Within PET-OMAD-S+D3(BJ) (machine-learned potential), the (110) surface of 3C-SiC [F-43m] (10.8 Å film, hydrogen-capped) is found to have a surface energy relative to the bulk and H2 molecules of 0.301 J/m².
A (100)-oriented surface of Co6Ir [C2/m] (film 12.4 angstroms in thickness) was studied in PBE (remark: doubtful: it includes the strain energy of another functional's geometry), where its surface energy equals 2.5 J/m².
Within rev-vdW-DF2, neutral interstitial molybdenum in Mo3WTe8 [Pmm2] (24 atoms per supercell) is found to have a largest shift of a host atom of 1.902 Å.
Within PET-MAD-S 1.6 (machine-learned potential), Al5Sb2PAs2 [Cm] is found to have a bulk modulus of 61 GPa.
Neutral interstitial tantalum in CoTaSb [F-43m] (24 atoms per supercell) was studied in PBE, where its largest shift of a host atom equals 2.845 Å.
Within PET-OMat-S (machine-learned potential), the (100) surface of CoCuAl2 [Pmn21] (8.3 Å film) is found to have a surface energy of 1.4 J/m².
Experimentally, C (Fd-3m) has a band gap of 5.4 eV (diamond, 0 K). carbon [Fd-3m] was studied in PBE, where its computed band gap equals 4.1 eV.
A neutral silicon antisite on the tin site in SnSi5 [I-4m2] (30 atoms per supercell) was studied in PBE0, where its computed widest gap near the Fermi level equals 1.644 eV and its computed gap between filled and empty levels equals 1.644 eV.
As measured, Cu3Se2 (P-421m) has a formation enthalpy of -98.9 kJ/mol (powder, 298.15 K, calorimetry). Within vdW-DF-C09, umangite (Cu3Se2) (remark: doubtful: it includes the strain energy of another functional's geometry) is found to have a formation energy of 0.0 eV per atom.
A (0001)-oriented surface of α-quartz germanium oxide [P3_121] (film 9.4 angstroms in thickness) was studied in WC, where its surface energy equals 1.0 J/m².
A (11-20)-oriented surface of hexagonal tungsten mononitride [P-6m2] (film 8.5 angstroms in thickness) was studied in LDA+SOC, where its density of states within about 0.2 eV of the Fermi level equals 0.525 states/eV per atom.
Within B3LYP, a neutral missing nitrogen atom (site 5 of 5) in Ga3In2N5 [R3m] (30 atoms per supercell) (remark: doubtful) is found to have a net spin moment of the cell of 0.500 μB and a largest spin moment on one atom of 0.085 μB.